DFT results

MS-PBEl predicts that NiAs-type PtSn in P6_3/mmc has a volume of 20.0 Å3/atom. In the lab, it shows a volume of 19.91 Å³/atom (diffraction). r²SCAN+rVV10 predicts that TiW2Se4Te2 in P3m1 has a volume of 23.2 Å3/atom. r²SCAN+rVV10 predicts that rhombohedral graphite (carbon) in R-3m (-2% uniaxial strain along [0001]) has a volume of 8.6 Å3/atom. In the lab, unstrained C (R-3m) shows a volume of 8.74 Å³/atom (diffraction). PBEsol+D3(BJ) predicts that Ne in Im-3m has a volume of 21.9 Å3/atom. rSCAN gives Hf2CoAl3 in P63/mmc a volume of 16.0 Å3/atom. DFT (r2SCAN) gives Rb2NaNF6 in Fm-3m a volume of 13.9 Å3/atom. SG4 gives ordered In0.4Ga0.6As in Imm2 a volume of 24.7 Å3/atom. AM05 predicts that double perovskite Ba2CdOsO6 has a volume of 14.4 Å3/atom.